Relaxed structures from a DFT study of Cd on Hf's site in HfSiO4 (I41/amd)

They can include metastable forms and reference structures, such as a clean host or a free molecule. Learned potentials proposed many of the starting structures, and made any amorphous part.

A periodic cell (CdHf15O64Si16, charge +2), relaxed in HSE06 with forces of up to 0.13 eV/Å left:
96
Lattice="6.5812 -6.5812 5.9708 6.5812 6.5812 5.9708 -6.5812 -6.5812 5.9708" pbc="T T T"
O -1.229 -1.507 2.617
O 1.221 -1.523 2.614
Si -0.001 -1.588 3.651
Hf 3.264 1.627 3.745
O -0.013 -3.166 4.112
O 3.251 -2.852 4.141
O 3.289 -0.436 4.151
O -0.017 -0.587 4.889
Si 3.228 -1.65 5.237
Hf 0 -5.089 5.311
O -4.487 -4.94 5.631
O 2.116 1.639 5.65
O -2.06 -4.925 5.667
O 2.065 -4.934 5.67
O 4.489 -4.927 5.661
O 4.575 1.594 5.676
O 1.967 -1.724 6.254
O 4.368 -1.578 6.359
Si -3.294 -4.92 6.719
Si 3.286 -4.929 6.743
Si 3.326 1.626 6.732
Hf 6.592 5.02 6.712
Hf 0.021 -1.559 6.843
O 0.006 -3.684 7.035
Cd 6.421 -1.867 6.954
O 6.572 -6.198 7.157
O -0.013 -6.134 7.207
O 6.633 -3.892 7.158
O 6.571 2.859 7.212
O -3.262 -6.11 7.82
O 3.262 -6.141 7.826
O -3.368 -3.671 7.761
O 3.303 -3.726 7.829
O 3.23 0.427 7.812
O 3.349 2.854 7.785
Hf -3.297 -8.221 8.204
Hf 3.301 -8.231 8.176
Si -0.016 -4.841 8.183
Hf 3.307 -1.639 8.236
Si 6.583 -5.025 8.264
O 1.234 -8.252 8.637
O -1.221 -8.241 8.622
O -1.212 -1.581 8.666
O 1.21 -1.585 8.654
Si 6.576 2.31 8.717
O 7.844 -1.605 8.763
O 5.272 -1.631 8.854
O 5.376 -5.008 9.346
O 1.179 -4.819 9.286
O -1.23 -4.738 9.257
O 5.343 1.454 9.26
O 7.827 1.48 9.264
O 7.781 -5.03 9.354
Si -0.002 -8.408 9.622
Hf 3.299 -4.909 9.717
Si 0.004 -1.509 9.716
Hf 3.278 1.6 9.706
Hf 9.878 1.647 9.729
Si 6.589 -1.66 9.76
O 3.4 -9.458 10.081
O 9.9 -2.872 10.149
O 3.247 -7.008 10.182
O 3.24 -2.872 10.151
O 3.241 -0.433 10.151
O 9.903 -0.43 10.152
O -0.1 -6.849 10.499
O -0.009 -9.448 10.774
O 6.611 -2.892 10.825
O 0.009 -2.708 10.807
O 0.007 -0.346 10.806
O 6.605 -0.487 10.893
Si 3.459 -8.268 11.148
Hf -0.028 -4.638 11.1
Hf 6.579 -4.937 11.233
Si 3.287 -1.651 11.208
Si 9.876 -1.651 11.214
Hf 0.002 -11.481 11.251
O 2.025 -4.887 11.625
O 4.477 -4.931 11.627
O 0.365 -6.716 11.715
O 2.194 -8.385 12.265
O 4.604 -8.306 12.256
O 11.094 -1.653 12.276
O 2.081 -1.647 12.292
O 4.502 -1.648 12.284
O 8.668 -1.649 12.293
Si 3.256 -4.934 12.698
Hf 6.579 -1.671 12.697
O 6.582 -6.106 13.125
O 6.577 -3.709 13.126
O 3.271 -6.197 13.713
O 3.253 -3.737 13.788
Si 6.574 -4.903 14.216
Hf 3.276 -8.212 14.277
O 5.351 -4.924 15.265
O 7.791 -4.892 15.27

A periodic cell (CdHf15O64Si16, charge -1, net moment 1 μB), relaxed in HSE06 with forces of up to 0.29 eV/Å left:
96
Lattice="6.5812 -6.5812 5.9708 6.5812 6.5812 5.9708 -6.5812 -6.5812 5.9708" pbc="T T T"
O -1.225 -1.648 2.66
O 1.219 -1.647 2.66
Si -0.003 -1.647 3.72
Hf 3.296 1.637 3.726
O 3.282 -2.858 4.137
O 3.283 -0.434 4.137
O -0.001 -2.859 4.795
O 0 -0.433 4.794
Hf -0.001 -4.918 5.23
Si 3.269 -1.646 5.218
O -4.491 -4.953 5.63
O 4.491 -4.959 5.625
O -2.073 -4.933 5.648
O 2.077 -4.937 5.647
O 2.076 1.644 5.645
O 4.492 1.669 5.625
O 2.029 -1.646 6.267
O 4.398 -1.647 6.346
Si -3.291 -4.939 6.715
Si 3.295 -4.941 6.716
Hf 0.018 -1.646 6.706
Cd 6.57 -1.649 6.687
Si 3.294 1.65 6.715
Hf 6.582 4.934 6.699
O 6.595 -3.817 7.1
O 0.004 -3.719 7.122
O 6.596 0.518 7.105
O 6.578 -6.209 7.166
O -0.001 -6.136 7.151
O 6.58 2.914 7.167
O -3.296 -6.151 7.79
O 3.296 -6.154 7.792
O -3.282 -3.728 7.793
O 3.291 -3.734 7.795
O 3.29 0.443 7.793
O 3.296 2.862 7.792
Hf -3.291 -8.228 8.202
Hf 3.285 -8.228 8.213
Si 6.584 -4.968 8.208
Si -0.001 -4.92 8.218
Hf 3.298 -1.643 8.182
Si 6.584 1.675 8.209
O -1.221 -8.225 8.59
O 1.215 -8.224 8.593
O -1.192 -1.646 8.62
O 1.224 -1.647 8.614
O 7.849 -1.663 8.844
O 5.33 -1.644 8.757
O -1.228 -4.886 9.268
O 1.227 -4.893 9.268
O 5.371 -4.943 9.297
O 7.795 -4.941 9.298
O 5.372 1.649 9.297
O 7.794 1.647 9.299
Si -0.005 -8.226 9.683
Hf 3.288 -4.934 9.704
Si 0.022 -1.646 9.705
Hf 3.287 1.641 9.703
Hf 9.876 1.653 9.696
Si 6.509 -1.646 9.803
O 3.286 -9.439 10.123
O 3.286 -7.016 10.122
O 3.288 -2.864 10.118
O 9.842 -2.85 10.1
O 3.285 -0.428 10.118
O 9.85 -0.438 10.101
O -0.004 -9.524 10.615
O -0.004 -6.929 10.615
O 0.008 -2.86 10.774
O 6.577 -2.87 10.836
O 0.006 -0.433 10.775
O 6.582 -0.422 10.838
Hf 0.006 -11.481 11.203
Si 3.304 -8.227 11.204
Hf 0.003 -4.975 11.205
Hf 6.582 -4.956 11.199
Si 3.287 -1.646 11.185
Si 9.86 -1.643 11.189
O 2.089 -4.922 11.601
O 4.51 -4.941 11.62
O 4.559 -8.226 12.244
O 2.082 -1.646 12.268
O 4.503 -1.645 12.257
O 8.654 -1.645 12.265
O 11.076 -1.645 12.254
O 2.183 -8.227 12.355
Si 3.289 -4.935 12.685
Hf 6.577 -1.645 12.734
O 6.582 -6.153 13.092
O 6.582 -3.736 13.121
O 3.298 -6.146 13.764
O 3.286 -3.722 13.758
Hf 3.368 -8.227 14.134
Si 6.582 -4.952 14.189
O 5.353 -4.985 15.239
O 7.809 -4.982 15.238

A periodic cell (CdHf15O64Si16, charge +1, net moment 1 μB), relaxed in DD-RSH-CAM with forces of up to 0.21 eV/Å left:
96
Lattice="6.5812 -6.5812 5.9708 6.5812 6.5812 5.9708 -6.5812 -6.5812 5.9708" pbc="T T T"
O -1.218 -1.52 2.608
O 1.213 -1.526 2.606
Si -0.002 -1.582 3.644
Hf 3.275 1.646 3.739
O -0.003 -3.148 4.106
O 3.248 -2.85 4.141
O 3.305 -0.443 4.156
O 0.007 -0.582 4.872
Si 3.24 -1.655 5.24
Hf 0 -5.09 5.315
O -4.482 -4.94 5.652
O -2.066 -4.934 5.68
O 2.068 -4.942 5.68
O 4.484 -4.938 5.656
O 2.128 1.643 5.657
O 4.579 1.63 5.676
O 1.979 -1.71 6.253
O 4.383 -1.615 6.353
Si -3.29 -4.93 6.737
Si 3.29 -4.931 6.739
Si 3.338 1.64 6.734
Hf 6.579 5.022 6.705
Hf 0.003 -1.562 6.831
O 0.011 -3.697 7.039
Cd 6.562 -1.895 6.955
O 6.58 -6.21 7.168
O -0.011 -6.126 7.211
O 6.591 -3.926 7.159
O 6.579 2.867 7.228
O -3.268 -6.137 7.812
O 3.269 -6.136 7.817
O -3.315 -3.741 7.828
O 3.308 -3.738 7.825
O 3.263 0.441 7.806
O 3.347 2.855 7.795
Hf -3.305 -8.226 8.202
Hf 3.298 -8.224 8.208
Si -0.005 -4.842 8.186
Hf 3.329 -1.639 8.221
Si 6.582 -5.041 8.269
O -1.22 -8.281 8.605
O 1.209 -8.258 8.626
O -1.209 -1.576 8.648
O 1.205 -1.579 8.651
Si 6.58 2.338 8.733
O 5.302 -1.638 8.831
O 7.853 -1.634 8.824
O 1.185 -4.802 9.281
O -1.202 -4.749 9.266
O 5.348 1.5 9.285
O 7.816 1.506 9.286
O 5.387 -5.021 9.352
O 7.776 -5.025 9.353
Si -0.013 -8.428 9.613
Hf 3.305 -4.935 9.717
Si -0.003 -1.499 9.698
Hf 3.28 1.628 9.72
Hf 9.884 1.628 9.72
Si 6.58 -1.667 9.774
O 3.339 -9.432 10.103
O 3.272 -7.024 10.138
O 3.252 -2.869 10.148
O 3.257 -0.434 10.148
O 9.898 -0.434 10.15
O 9.903 -2.872 10.156
O -0.117 -6.86 10.437
O -0.002 -9.461 10.758
O 6.584 -2.893 10.838
O 0 -2.691 10.793
O -0.002 -0.346 10.796
O 6.581 -0.491 10.896
Hf -0.009 -4.618 11.086
Si 3.35 -8.245 11.211
Hf 6.584 -4.942 11.237
Si 3.284 -1.65 11.2
Si 9.872 -1.649 11.204
Hf 0.003 -11.486 11.253
O 2.021 -4.914 11.634
O 4.466 -4.937 11.632
O 0.139 -6.718 11.682
O 4.621 -8.297 12.211
O 2.215 -8.234 12.329
O 4.489 -1.652 12.277
O 2.076 -1.649 12.271
O 8.669 -1.647 12.287
O 11.084 -1.647 12.272
Si 3.25 -4.935 12.703
Hf 6.578 -1.679 12.693
O 6.586 -6.105 13.122
O 6.587 -3.724 13.13
O 3.31 -6.143 13.768
O 3.24 -3.727 13.773
Hf 3.245 -8.224 14.188
Si 6.583 -4.913 14.215
O 5.371 -4.913 15.264
O 7.792 -4.91 15.267

A periodic cell (CdHf15O64Si16), relaxed in DD-RSH-CAM with forces of up to 0.13 eV/Å left:
96
Lattice="6.5812 -6.5812 5.9708 6.5812 6.5812 5.9708 -6.5812 -6.5812 5.9708" pbc="T T T"
O -1.187 -1.695 2.642
O 1.222 -1.66 2.711
Si -0.017 -1.665 3.745
Hf 3.292 1.628 3.752
O 3.283 -2.835 4.141
O 3.255 -0.438 4.149
O -0.088 -2.854 4.839
O -0.095 -0.466 4.825
Hf -0.007 -4.95 5.23
Si 3.204 -1.64 5.23
O -4.483 -4.922 5.645
O 2.076 -4.875 5.635
O 4.487 -4.916 5.628
O 4.505 1.625 5.639
O -2.084 -4.91 5.656
O 2.094 1.634 5.657
O 1.954 -1.659 6.25
O 4.326 -1.599 6.348
Si -3.29 -4.908 6.731
Si 3.287 -4.9 6.702
Hf -0.018 -1.66 6.716
Si 3.306 1.632 6.724
Hf 6.622 4.935 6.736
Cd 6.41 -1.739 6.861
O 0.045 -6.146 7.143
O 6.623 -3.873 7.106
O 6.568 0.532 7.05
O 6.603 2.888 7.15
O 6.584 -6.227 7.189
O -0.057 -3.733 7.166
O 3.285 -6.122 7.736
O -3.27 -6.121 7.805
O -3.318 -3.71 7.823
O 3.291 -3.711 7.801
O 3.271 0.445 7.817
O 3.333 2.847 7.778
Hf 3.347 -8.219 8.127
Hf -3.273 -8.212 8.238
Si 0.014 -4.952 8.227
Si 6.6 -4.993 8.229
Hf 3.306 -1.623 8.242
Si 6.574 1.645 8.199
O 1.267 -8.371 8.519
O 1.208 -1.653 8.617
O -1.192 -1.646 8.626
O -1.144 -8.125 8.692
O 7.875 -1.657 8.737
O 5.294 -1.648 8.839
O -1.163 -5.035 9.34
O 7.792 -4.989 9.323
O 1.229 -4.901 9.283
O 5.392 -4.926 9.302
O 5.372 1.634 9.287
O 7.773 1.653 9.289
Si 0.12 -8.416 9.627
Hf 3.314 -4.879 9.677
Si 6.61 -1.654 9.737
Si 0.023 -1.644 9.701
Hf 3.278 1.645 9.705
Hf 9.871 1.67 9.705
O 3.414 -6.967 9.968
O 3.23 -9.399 10.079
O 9.956 -2.858 10.157
O 3.266 -2.836 10.163
O 3.262 -0.416 10.166
O 9.931 -0.428 10.154
O -0.039 -9.582 10.646
O 0.672 -7.162 10.681
O 0.017 -2.853 10.778
O 6.628 -2.86 10.825
O 0.025 -0.459 10.787
O 6.625 -0.443 10.817
Si 3.183 -8.12 11.024
Hf -0.002 -11.544 11.222
Hf 0.038 -4.866 11.244
Hf 6.578 -4.944 11.213
Si 3.309 -1.627 11.227
Si 9.922 -1.641 11.209
O 1.617 -7.756 11.57
O 4.502 -4.952 11.629
O 2.11 -4.908 11.609
O 8.707 -1.642 12.245
O 4.084 -8.202 12.326
O 2.115 -1.638 12.318
O 4.52 -1.634 12.301
O 11.123 -1.643 12.272
Si 3.298 -4.937 12.703
Hf 6.614 -1.655 12.669
O 6.565 -6.17 13.096
O 6.551 -3.753 13.126
O 3.231 -6.142 13.782
O 3.317 -3.725 13.775
Si 6.57 -4.974 14.186
Hf 3.31 -8.21 14.327
O 5.353 -5.013 15.236
O 7.79 -4.98 15.239

A periodic cell (CdHf15O64Si16, charge -1, net moment 1 μB), relaxed in DD-RSH-CAM with forces of up to 0.20 eV/Å left:
96
Lattice="6.5812 -6.5812 5.9708 6.5812 6.5812 5.9708 -6.5812 -6.5812 5.9708" pbc="T T T"
O 1.207 -1.65 2.67
O -1.207 -1.65 2.67
Si 0 -1.652 3.741
Hf 3.285 1.648 3.733
O 3.282 -2.847 4.136
O 3.286 -0.442 4.135
O 0 -2.868 4.798
O 0 -0.441 4.802
Hf 0.001 -4.942 5.221
Si 3.259 -1.644 5.224
O -4.485 -4.94 5.64
O -2.078 -4.933 5.644
O 2.079 -4.932 5.644
O 4.487 -4.94 5.639
O 2.087 1.64 5.646
O 4.492 1.664 5.639
O 2.026 -1.65 6.265
O 4.404 -1.625 6.328
Si -3.286 -4.934 6.716
Si 3.287 -4.934 6.716
Hf 0 -1.65 6.727
Si 3.292 1.647 6.719
Hf 6.581 4.959 6.728
Cd 6.58 -1.679 6.796
O 6.582 0.552 7.033
O 0.002 -6.148 7.149
O 6.582 -3.85 7.102
O 0 -3.739 7.148
O 6.582 -6.207 7.175
O 6.582 2.913 7.157
O -3.287 -6.144 7.786
O 3.288 -6.144 7.785
O -3.271 -3.742 7.803
O 3.272 -3.742 7.803
O 3.279 0.454 7.8
O 3.297 2.857 7.785
Hf -3.312 -8.225 8.199
Hf 3.311 -8.225 8.198
Si 6.582 -4.974 8.219
Si 0.002 -4.943 8.218
Hf 3.327 -1.641 8.196
Si 6.582 1.657 8.19
O -1.216 -8.252 8.566
O 1.216 -8.254 8.566
O -1.207 -1.634 8.629
O 1.208 -1.634 8.629
O 5.296 -1.647 8.796
O 7.867 -1.647 8.796
O -1.195 -4.955 9.305
O 5.378 -4.952 9.3
O 7.786 -4.952 9.3
O 1.199 -4.949 9.304
O 5.38 1.637 9.273
O 7.784 1.638 9.274
Si 0 -8.353 9.588
Hf 3.297 -4.933 9.703
Si 6.582 -1.65 9.731
Si 0 -1.614 9.693
Hf 3.288 1.641 9.703
Hf 9.876 1.641 9.703
O 3.3 -9.428 10.107
O 3.294 -7.023 10.106
O 3.245 -2.864 10.136
O 9.919 -2.864 10.135
O 3.25 -0.427 10.133
O 9.913 -0.427 10.133
O -0.009 -6.954 10.515
O 0.001 -9.472 10.673
O 6.582 -2.862 10.817
O 0 -2.819 10.78
O 0 -0.423 10.781
O 6.582 -0.439 10.817
Hf 0.001 -11.503 11.233
Si 3.322 -8.225 11.195
Hf 6.582 -4.946 11.203
Hf 0.001 -4.828 11.243
Si 3.275 -1.644 11.186
Si 9.888 -1.644 11.185
O 2.09 -4.917 11.61
O 4.495 -4.941 11.617
O 4.555 -8.231 12.236
O 2.176 -8.205 12.297
O 2.078 -1.644 12.276
O 4.484 -1.646 12.252
O 8.679 -1.646 12.251
O 11.085 -1.644 12.276
Hf 6.582 -1.65 12.642
Si 3.291 -4.934 12.689
O 6.582 -6.14 13.106
O 6.582 -3.736 13.116
O 3.303 -6.128 13.771
O 3.285 -3.724 13.756
Hf 3.254 -8.222 14.167
Si 6.582 -4.944 14.188
O 5.372 -4.944 15.252
O 7.792 -4.944 15.252

A periodic cell (CdHf15O64Si16, charge -2), relaxed in DD-RSH-CAM:
96
Lattice="6.5812 -6.5812 5.9708 6.5812 6.5812 5.9708 -6.5812 -6.5812 5.9708" pbc="T T T"
O -1.213 -1.646 2.669
O 1.214 -1.646 2.67
Si 0 -1.646 3.731
Hf 3.296 1.649 3.73
O 3.282 -2.851 4.139
O 3.282 -0.442 4.139
O 0 -2.86 4.792
O 0 -0.433 4.792
Hf 0 -4.938 5.227
Si 3.255 -1.646 5.225
O -4.486 -4.942 5.634
O -2.082 -4.932 5.649
O 2.083 -4.933 5.648
O 4.486 -4.942 5.633
O 2.083 1.64 5.648
O 4.486 1.649 5.633
O 2.015 -1.646 6.258
O 4.387 -1.646 6.339
Si -3.292 -4.935 6.717
Si 3.293 -4.935 6.716
Hf 0 -1.646 6.725
Cd 6.582 -1.646 6.716
Si 3.293 1.642 6.716
Hf 6.582 4.935 6.708
O 0.001 -6.135 7.147
O 6.582 -3.841 7.094
O 0.001 -3.734 7.125
O 6.582 0.548 7.094
O 6.581 -6.213 7.175
O 6.582 2.92 7.175
O -3.295 -6.145 7.784
O 3.296 -6.145 7.784
O -3.286 -3.741 7.799
O 3.286 -3.742 7.799
O 3.286 0.449 7.8
O 3.296 2.852 7.784
Hf -3.289 -8.228 8.205
Hf 3.29 -8.228 8.207
Si 6.582 -4.973 8.208
Si 0 -4.927 8.215
Hf 3.333 -1.646 8.198
Si 6.582 1.68 8.207
O -1.211 -8.228 8.581
O 1.211 -8.228 8.581
O -1.208 -1.646 8.628
O 1.208 -1.646 8.627
O 5.296 -1.646 8.797
O 7.868 -1.646 8.798
O -1.219 -4.902 9.265
O 1.22 -4.902 9.265
O 5.377 -4.946 9.293
O 7.786 -4.946 9.294
O 5.377 1.653 9.293
O 7.786 1.653 9.294
Si 0 -8.228 9.671
Hf 3.286 -4.932 9.703
Si 0 -1.646 9.702
Si 6.582 -1.646 9.732
Hf 3.286 1.64 9.703
Hf 9.877 1.64 9.701
O 3.3 -9.432 10.11
O 3.3 -7.022 10.11
O 3.256 -2.865 10.138
O 9.907 -2.865 10.138
O 3.256 -0.427 10.138
O 9.907 -0.427 10.138
O 0 -9.513 10.606
O 0 -6.941 10.605
O 0 -2.854 10.776
O 6.582 -2.857 10.823
O 0 -0.438 10.776
O 6.582 -0.435 10.823
Hf 0.001 -11.476 11.206
Si 3.327 -8.227 11.196
Hf 0.001 -4.979 11.206
Hf 6.581 -4.936 11.198
Si 3.281 -1.646 11.189
Si 9.882 -1.646 11.189
O 2.095 -4.932 11.604
O 4.499 -4.941 11.62
O 4.567 -8.227 12.228
O 2.195 -8.227 12.309
O 2.087 -1.646 12.278
O 4.489 -1.646 12.257
O 8.674 -1.646 12.257
O 11.075 -1.646 12.279
Si 3.289 -4.939 12.687
Hf 6.581 -1.646 12.688
O 6.582 -6.14 13.096
O 6.582 -3.739 13.117
O 3.295 -6.132 13.77
O 3.286 -3.729 13.755
Hf 3.249 -8.227 14.167
Si 6.582 -4.947 14.185
O 5.363 -4.972 15.236
O 7.8 -4.972 15.236

A periodic cell (CdHf15O64Si16, charge -1, net moment 1 μB), relaxed in DD-RSH-CAM with forces of up to 0.19 eV/Å left:
96
Lattice="6.5812 -6.5812 5.9708 6.5812 6.5812 5.9708 -6.5812 -6.5812 5.9708" pbc="T T T"
O -1.208 -1.647 2.669
O 1.204 -1.649 2.671
Si -0.003 -1.653 3.742
Hf 3.284 1.647 3.737
O 3.283 -2.847 4.136
O 3.281 -0.443 4.136
O -0.004 -2.868 4.798
O -0.004 -0.441 4.802
Hf 0.003 -4.941 5.22
Si 3.254 -1.645 5.226
O -4.481 -4.939 5.641
O -2.075 -4.937 5.644
O 2.083 -4.929 5.645
O 4.49 -4.94 5.637
O 2.088 1.64 5.647
O 4.492 1.669 5.637
O 2.019 -1.652 6.264
O 4.391 -1.633 6.336
Si -3.282 -4.936 6.717
Si 3.292 -4.933 6.716
Hf -0.004 -1.65 6.728
Si 3.295 1.648 6.719
Hf 6.579 4.956 6.724
Cd 6.568 -1.673 6.79
O 6.591 0.554 7.035
O 0.016 -6.149 7.148
O 6.586 -3.851 7.1
O -0.01 -3.741 7.148
O 6.585 -6.207 7.177
O 6.585 2.913 7.157
O -3.286 -6.145 7.788
O 3.291 -6.144 7.784
O -3.263 -3.744 7.805
O 3.283 -3.741 7.801
O 3.28 0.453 7.799
O 3.297 2.856 7.787
Hf -3.316 -8.229 8.198
Hf 3.308 -8.228 8.198
Si 6.586 -4.974 8.219
Si 0.018 -4.945 8.217
Hf 3.322 -1.642 8.199
Si 6.586 1.658 8.191
O -1.216 -8.253 8.569
O 1.213 -8.254 8.576
O -1.209 -1.633 8.628
O 1.205 -1.635 8.628
O 5.295 -1.645 8.797
O 7.868 -1.649 8.795
O -1.182 -4.984 9.307
O 5.382 -4.953 9.299
O 7.79 -4.954 9.3
O 1.218 -4.913 9.293
O 5.383 1.637 9.274
O 7.786 1.639 9.277
Si -0.007 -8.348 9.598
Hf 3.3 -4.927 9.702
Si 6.582 -1.65 9.73
Si -0.001 -1.612 9.693
Hf 3.292 1.641 9.701
Hf 9.877 1.641 9.703
O 3.3 -9.429 10.109
O 3.291 -7.022 10.104
O 3.248 -2.862 10.137
O 9.92 -2.865 10.134
O 3.25 -0.426 10.135
O 9.911 -0.428 10.134
O -0.114 -6.941 10.514
O 0.018 -9.476 10.673
O 6.582 -2.861 10.816
O -0.005 -2.821 10.775
O 0.001 -0.422 10.781
O 6.584 -0.439 10.815
Hf 0.006 -11.503 11.228
Si 3.319 -8.223 11.194
Hf 6.582 -4.944 11.203
Hf 0.007 -4.838 11.239
Si 3.277 -1.643 11.187
Si 9.888 -1.646 11.186
O 2.093 -4.924 11.609
O 4.498 -4.941 11.618
O 4.55 -8.231 12.238
O 2.172 -8.198 12.294
O 2.079 -1.644 12.277
O 4.486 -1.642 12.253
O 8.679 -1.647 12.252
O 11.084 -1.643 12.276
Hf 6.584 -1.65 12.641
Si 3.292 -4.935 12.69
O 6.581 -6.141 13.103
O 6.584 -3.736 13.119
O 3.306 -6.128 13.772
O 3.286 -3.726 13.756
Hf 3.255 -8.221 14.168
Si 6.585 -4.946 14.187
O 7.796 -4.947 15.25
O 5.374 -4.94 15.25

A periodic cell (CdHf15O64Si16, charge +2), relaxed in DD-RSH-CAM with forces of up to 0.14 eV/Å left:
96
Lattice="6.5812 -6.5812 5.9708 6.5812 6.5812 5.9708 -6.5812 -6.5812 5.9708" pbc="T T T"
O -1.222 -1.513 2.612
O 1.217 -1.524 2.609
Si 0 -1.586 3.642
Hf 3.266 1.63 3.746
O -0.01 -3.152 4.102
O 3.245 -2.846 4.139
O 3.29 -0.443 4.147
O -0.022 -0.597 4.881
Si 3.216 -1.649 5.232
Hf 0.002 -5.091 5.316
O -4.475 -4.928 5.637
O -2.063 -4.931 5.68
O 2.074 -4.937 5.68
O 4.487 -4.924 5.663
O 2.127 1.638 5.653
O 4.574 1.613 5.675
O 1.962 -1.714 6.246
O 4.344 -1.589 6.355
Si -3.29 -4.916 6.729
Si 3.291 -4.927 6.745
Si 3.333 1.635 6.733
Hf 6.589 5.024 6.716
Hf 0.021 -1.558 6.844
O 0.006 -3.692 7.044
Cd 6.398 -1.9 6.958
O 6.574 -6.202 7.168
O -0.011 -6.126 7.209
O 6.647 -3.914 7.158
O 6.576 2.864 7.228
O -3.268 -6.11 7.819
O 3.27 -6.133 7.823
O -3.356 -3.686 7.781
O 3.307 -3.729 7.828
O 3.25 0.44 7.811
O 3.346 2.855 7.786
Hf -3.3 -8.225 8.197
Hf 3.301 -8.226 8.174
Si -0.011 -4.843 8.187
Hf 3.308 -1.634 8.237
Si 6.589 -5.033 8.269
O -1.216 -8.27 8.609
O 1.224 -8.261 8.636
O -1.203 -1.576 8.673
O 1.205 -1.576 8.655
Si 6.578 2.329 8.731
O 7.84 -1.62 8.766
O 5.283 -1.634 8.858
O 5.387 -5.001 9.345
O 1.175 -4.812 9.287
O -1.216 -4.743 9.262
O 5.35 1.485 9.282
O 7.821 1.507 9.287
O 7.778 -5.032 9.358
Si -0.007 -8.429 9.611
Hf 3.303 -4.908 9.716
Si 0.009 -1.503 9.717
Hf 3.282 1.607 9.71
Hf 9.876 1.65 9.735
Si 6.593 -1.66 9.765
O 3.398 -9.447 10.09
O 3.273 -7.01 10.172
O 3.243 -2.863 10.151
O 9.902 -2.861 10.154
O 3.247 -0.435 10.155
O 9.903 -0.437 10.15
O -0.121 -6.868 10.465
O -0.007 -9.453 10.767
O 6.609 -2.886 10.829
O 0.009 -2.697 10.805
O 0.011 -0.35 10.808
O 6.603 -0.49 10.891
Si 3.489 -8.255 11.136
Hf -0.019 -4.626 11.095
Hf 6.581 -4.935 11.233
Si 3.287 -1.649 11.208
Si 9.877 -1.646 11.215
Hf 0.007 -11.488 11.253
O 2.024 -4.901 11.626
O 4.467 -4.932 11.631
O 0.254 -6.735 11.68
O 2.186 -8.33 12.23
O 4.602 -8.3 12.263
O 4.495 -1.65 12.28
O 2.085 -1.649 12.286
O 8.677 -1.644 12.292
O 11.086 -1.646 12.274
Si 3.247 -4.945 12.697
Hf 6.579 -1.676 12.69
O 6.583 -6.104 13.123
O 6.582 -3.721 13.128
O 3.252 -6.207 13.705
O 3.252 -3.755 13.788
Si 6.577 -4.91 14.215
Hf 3.28 -8.223 14.289
O 5.358 -4.93 15.259
O 7.786 -4.901 15.269

A periodic cell (CdHf15O64Si16, charge -1, net moment 1 μB), relaxed in HSE06:
96
Lattice="6.5812 -6.5812 5.9708 6.5812 6.5812 5.9708 -6.5812 -6.5812 5.9708" pbc="T T T"
O -1.21 -1.649 2.669
O 1.216 -1.647 2.668
Si 0.004 -1.652 3.742
Hf 3.28 1.651 3.731
O 3.284 -2.855 4.137
O 3.289 -0.434 4.134
O 0.004 -2.874 4.801
O 0.003 -0.433 4.804
Hf -0.004 -4.944 5.219
Si 3.264 -1.644 5.224
O -4.498 -4.94 5.636
O -2.077 -4.928 5.644
O 2.068 -4.938 5.642
O 4.488 -4.938 5.64
O 2.075 1.641 5.645
O 4.494 1.65 5.638
O 2.027 -1.651 6.27
O 4.419 -1.621 6.327
Si -3.293 -4.933 6.716
Si 3.28 -4.937 6.717
Hf 0.003 -1.649 6.73
Si 3.287 1.643 6.719
Hf 6.584 4.953 6.724
Cd 6.592 -1.66 6.761
O 6.571 0.54 7.041
O -0.018 -6.157 7.142
O 6.576 -3.832 7.093
O 0.01 -3.735 7.149
O 6.578 -6.205 7.169
O 6.578 2.915 7.158
O -3.293 -6.15 7.786
O 3.288 -6.152 7.789
O -3.281 -3.734 7.804
O 3.255 -3.74 7.809
O 3.271 0.445 7.804
O 3.295 2.861 7.786
Hf -3.304 -8.226 8.202
Hf 3.315 -8.229 8.2
Si -0.024 -4.95 8.214
Si 6.577 -4.964 8.214
Hf 3.324 -1.642 8.197
Si 6.577 1.656 8.194
O -1.219 -8.231 8.58
O 1.226 -8.243 8.567
O -1.212 -1.638 8.627
O 1.215 -1.636 8.627
O 5.285 -1.651 8.79
O 7.876 -1.645 8.791
O 1.187 -4.995 9.306
O -1.225 -4.922 9.296
O 5.367 -4.948 9.298
O 7.787 -4.946 9.298
O 5.368 1.638 9.28
O 7.787 1.635 9.277
Si 0.01 -8.308 9.609
Hf 3.301 -4.938 9.708
Si 6.581 -1.651 9.722
Si 0.001 -1.619 9.695
Hf 3.284 1.641 9.703
Hf 9.872 1.641 9.701
O 3.297 -9.436 10.105
O 3.304 -7.018 10.106
O 3.238 -2.875 10.134
O 9.917 -2.871 10.136
O 3.248 -0.422 10.134
O 9.917 -0.419 10.134
O 0.122 -6.93 10.537
O -0.012 -9.477 10.66
O 6.58 -2.869 10.813
O 0.007 -2.834 10.777
O -0.001 -0.419 10.784
O 6.578 -0.433 10.812
Hf -0.006 -11.504 11.225
Si 3.324 -8.228 11.197
Hf -0.009 -4.854 11.238
Hf 6.58 -4.942 11.203
Si 3.274 -1.648 11.187
Si 9.887 -1.644 11.187
O 2.083 -4.918 11.606
O 4.501 -4.941 11.615
O 4.566 -8.235 12.238
O 2.178 -8.215 12.307
O 4.491 -1.65 12.254
O 2.073 -1.644 12.28
O 8.67 -1.644 12.253
O 11.091 -1.645 12.279
Hf 6.579 -1.651 12.646
Si 3.287 -4.935 12.689
O 6.581 -6.146 13.104
O 6.578 -3.726 13.117
O 3.303 -6.135 13.772
O 3.284 -3.719 13.758
Hf 3.26 -8.224 14.169
Si 6.578 -4.942 14.189
O 5.361 -4.947 15.254
O 7.795 -4.941 15.255
